DFT results

LiErPtSn in P63mc / DFT-PBE (remark: 4f levels left out) / calculated band gap: 0.0 eV
KRh3O6 in P-31m / DFT (r2SCAN) / calculated band gap: 0.0 eV
LiF in P-6m2 / hybrid DFT (HSE06) / calculated band gap: 11.5 eV; vs experiment: LiF (Fm-3m): band gap = 13.6 eV (direct)
RhCd2H in P4/mmm / DFT (r2SCAN) / calculated band gap: 0.0 eV
elpasolite Cs2NaInCl6 / HSEsol / calculated band gap: 4.6 eV; vs experiment: optical gap = 4.9 eV (powder, UV-vis absorption)
Cs2AlF5 in P4/mmm / hybrid DFT (HSE06) / calculated band gap: 7.7 eV
Mg4CdS5 in R-3m / HSEsol / calculated band gap: 2.9 eV
NaZnSb in P4/nmm / hybrid DFT (HSE06) / calculated band gap: 0.1 eV